DFT results

r²SCAN+D3(BJ) predicts that WMo3S6Se2 in Cm, #8 (under biaxial strain of +4.5% in the (100) plane) (remark: doubtful: the gap is so narrow that the bands may be inverted) has an electron band mass of 0.57 mₑ.
PET-OMat-S (machine-learned potential) predicts that HfWTi3C5 in R3m, #160 (remark: without LO-TO splitting) has a maximum zone-center phonon frequency (no LO-TO splitting) of 701 cm^-1.
PBE gives InAlO3 in Pm-3m, #221 (pressurized to 3 GPa) an a of 3.692 Å, a ρ of 6.261 g/cm3, an average distance from each atom to its closest neighbor of 1.999 Å, a shortest In–X distance (X in the first shell) of 2.611 Å, a longest In bond length in the first coordination shell of 2.611 Å and a relative volume variation of -1.598 %.
PBE gives wurtzite gallium phosphide in P6_3mc, #186 an enthalpy of formation of -0.41 eV per atom. Experimentally, GaP (sphalerite, F-43m) has a formation enthalpy of -24.9 kcal/mol (298 K, from cell with black phosphorus, emf).
HSE06@PBE gives a two-dimensional crystal of ordered AlSe0.5S0.5 (+2% in-plane biaxial strain) (remark: doubtful) an E_vac − E_CBM of 3.74 eV.
PET-MAD-S 1.6 (machine-learned potential) predicts that Nb8C3N5 in Pmmm, #47 (under biaxial strain of +0.5% in the (001) plane) has an energy relative to the unstrained structure of 0.729 meV per atom and an average in-plane stress (tensile positive) of 2.064 GPa.
PBE predicts that Pb3Si3N8 in R3, #146 (remark: doubtful: the gap is so narrow that the bands may be inverted) has an electron band mass of 0.14 mₑ.
PBEsol gives HfTi2N3 in P-3m1 (-1.6% biaxial strain in the (11-20) plane) an a of 3.032 Å, a c of 7.297 Å, a ρ of 8.925 g/cm3, an average distance from each atom to its closest neighbor of 2.107 Å, a shortest Hf–X distance (X in the first shell) of 2.171 Å and a longest Hf bond length in the first coordination shell of 2.192 Å.
PBE predicts that ordered Sc0.5In0.5N in R-3m, #166 (under biaxial strain of -2.4% in the (0001) plane) has a mean atomic volume of 11.9 Å3/atom.
SevenNet-l3i5 (machine-learned potential) predicts that ZnGeN2 (zinc germanium nitride) in R3m, #160 has a single-crystal elastic constant C44 of 66.72 GPa.
rev-vdW-DF2 predicts that TaWS4 in P-6m2, #187 (at the lattice parameters of TaWSe4) has an average distance from each atom to its closest neighbor of 2.482 Å and an average of the 3 shortest interatomic distances from the S site of 2.482 Å.
CHGNet 0.3.0 (machine-learned potential) gives NiCu2Zn in P4/mmm, #123 (under biaxial strain of +0.8% in the (001) plane) an energy relative to the unstrained structure of 0.549 meV per atom and an average in-plane stress (tensile positive) of 0.863 GPa.
PBEsol gives NiS (nickel(II) sulfide) in P6_3/mmc, #194 a near-Fermi-level density of states (DOS, window half-width ≈ 0.4 eV) of 0.998 states/eV per atom.
LDA gives Tl2CdSnTe4 in I-42m, #121 (uniaxial strain ε = +0.75% along [110]) a computed E_g of 0.35 eV.
PET-OMat-S+D3(BJ) (machine-learned potential) predicts that AlBNP in P-6m2, #187 (under biaxial strain of -0.75% in the (0001) plane) has an energy relative to the unstrained structure of 3.118 meV per atom and an average in-plane stress (tensile positive) of -4.704 GPa.
r2SCAN gives In2Ga3Al3N8 in Pm, #6 (under biaxial strain of -1% in the (001) plane) an electron band mass of 0.22 mₑ.
revTPSS predicts that a two-dimensional crystal of W3MoS7Te (remark: doubtful) has a direction-averaged hole mass m_h (harmonic mean) of 2.853 mₑ.
PBE gives CaSrHf2O6 in Pmm2, #25 an electron band mass of 0.65 mₑ.
LDA predicts that InGaSeTe in R3m, #160 (under biaxial strain of +3% in the (0001) plane) (remark: without LO-TO splitting) has a maximum zone-center phonon frequency (no LO-TO splitting) of 248 cm^-1.
LDA gives α-CsPbI3 in Pm-3m (at 0.5 GPa) a mean atomic volume of 45.9 Å3/atom. Measurements on CsPbI3 (Pnma) at ambient pressure find a volume of 44.51 Å³/atom (295 K, diffraction).
Stillinger-Weber (force field) gives CdHgZnS3 in P3m1, #156 (ε_biax = +2% in the (0001) plane, all other strains zero) (remark: without LO-TO splitting) a maximum zone-center phonon frequency (no LO-TO splitting) of 423 cm^-1.
PBE predicts that Rb2AgBiCl6 (rubidium silver bismuth chloride) in P4/mmm, #123 (pressurized to 8 GPa) has a mean atomic volume of 26.8 Å3/atom.
PBE predicts that Fe4Pd in I4/mmm, #139 has a near-Fermi-level density of states (DOS, window half-width ≈ 0.2 eV) of 0.960 states/eV per atom, a spin polarization around the Fermi energy of -65.91 % and a maximum site-projected spin moment of 2.851 μB.
PBE gives PtNiGeSi in Pmn2_1, #31 (under biaxial strain of +1.6% in the (100) plane) an a of 3.500 Å, a b of 5.599 Å, a c of 6.070 Å, a ρ of 9.898 g/cm3, an average distance from each atom to its closest neighbor of 2.403 Å and a shortest Ni–X distance (X in the first shell) of 2.444 Å.